According to DFT-PBE, TaVO5 (space group Pm) (at 9 GPa) has a volume of 11.6 Å³ per atom. Experiment gives TaVO5 (Pnma) at ambient pressure a volume of 16.19 Å³/atom (diffraction).

According to DFT-PBE, NiBSi₉C₉ (space group P3m1, no. 156) has a volume of 10.7 Å³ per atom.

According to rev-vdW-DF2, cubic SrTiO₃ (space group Pm-3m, no. 221) (at 20 GPa) has a calculated smallest direct gap of 2.272 eV. In experiments on SrTiO3 (cubic perovskite, Pm-3m) at ambient pressure, the smallest direct gap is 3.75 eV (Γ-Γ).

According to PBE+U, Mn₃GeO₅ (space group P-42₁m, no. 113) has an energy of formation of -2.05 eV per atom.